Simulation summary

At the DFT-r2SCAN level, Ir2ZnGe (Fm-3m, #225) shows a mean atomic volume of 13.8 Å^3/atom.
According to DFT-r2SCAN, LaCo2H6 (Cmmm, #65) has a mean atomic volume of 8.6 Å^3/atom.
At the DFT-r2SCAN level, rhombohedral NaAsF6 (R-3) shows a mean atomic volume of 13.8 Å^3/atom.
According to DFT-PBE, half-Heusler TaIrGe has a mean atomic volume of 18.2 Å^3/atom.
According to DFT-r2SCAN, PbSb2O6-type CaSb2O6 (P-31m, #162) has a mean atomic volume of 13.4 Å^3/atom. In experiments on CaSb2O6 (P-31m), the volume is 13.27 Å³/atom (294 K, diffraction).
At the DFT (LDA) level, L10 ZrHg (P4/mmm, #123) shows a mean atomic volume of 19.9 Å^3/atom. Experimentally, it has a volume of 20.65 Å³/atom (diffraction).
According to DFT-r2SCAN, La2AsTe (R-3m, #166) has a mean atomic volume of 31.9 Å^3/atom.
At the DFT-r2SCAN level, LiHg(BF4)F2 (P1, #1) shows a mean atomic volume of 14.3 Å^3/atom.